{"formula": "HfRh₃", "sg": "No. 221", "case": "(111)-oriented surface, 4.5 Å film", "xc": "DFT-PBE", "surface energy [J m⁻²]": 2.09}
{"formula": "alpha-zirconium", "xc": "DFT-PBE", "volume [Å³ per atom]": 23.4, "observed": "volume 23.28 Å³/atom (diffraction)"}
{"formula": "Ba₂ZrTiO₆", "sg": "No. 225", "case": "neutral Ba monovacancy (VBa), 40-atom cell, from the pure elements", "xc": "PET-OMat-S (machine-learned potential)", "ΔE_f [eV]": 7.92}
{"formula": "beta-yttrium disilicate", "sg": "No. 12", "case": "(110)-oriented surface, 16.1 Å film", "xc": "DFT-PBE", "surface energy [J m⁻²]": 0.93}